Computed values

1. orthorhombic B2CoFe [Pmma, #51], periodic 1/1 multilayer: PET-OMat-S (machine-learned potential) volume 7.9 Å^3/atom
2. InTe, sheet, two layers, turned 180°, Te over Te: PET-OMat-S+D3(BJ) (machine-learned potential) binding energy per unit area between the two layers 0.177 J m⁻²
3. IrNiCu2 [P3m1]: PBEsol density of electronic states g(E) within roughly 0.4 eV on either side of the Fermi level 0.991 states/eV per atom, degree of spin polarisation around EF -22.14 %, highest spin moment of any atom 0.611 μ_B
4. gallium monosulfide (GaS), 2D sheet, 2L, θ = 180°, S atop Ga: SCAN calculated band gap Eg 2.38 eV
5. orthorhombic BaO6SnSrZr [Pmm2, #25], periodic 2/2 multilayer: PBE volume 14.6 Å^3/atom
6. GeSc2Se2Te2, 2D sheet, bilayer, parallel stacking, Se over Te: rev-vdW-DF2 (remark: doubtful) E_vac − E_VBM 5.38 eV
7. cubic perovskite BZO: PBE formation energy -3.29 eV per atom [measured: formation enthalpy -1780 kJ/mol (298 K, Barin's thermochemical tables)]
8. InGaSeTe, sheet, two layers, turned 180°, Te over Se: PBE+D3(BJ) (remark: doubtful) E_vac − E_VBM 5.73 eV
9. bismuth(III) telluride (Bi2Te3), 2D sheet, bilayer, parallel stacking, Te over Bi: PBE+D3(BJ) conduction band minimum below the vacuum level 4.32 eV
10. Ge2S3Se [P3m1]: optB88-vdW volume 21.2 Å^3/atom
11. GaInSSe, 2D sheet: PBE+D3(BJ) formation energy -0.50 eV per atom
12. tetragonal Ag2CoCu4Ni [P4/nmm, #129], periodic 2/2 multilayer: PBEsol ρ_calc 9.786 g/cc, mean NN distance 2.579 Å, cell parameter a 3.749 Å, lattice parameter c 14.19 Å, mean nearest-neighbour (NN) distance of nickel for a coordination number of 12 2.602 Å, mean nearest-neighbour (NN) distance of cobalt for a coordination number of 12 2.606 Å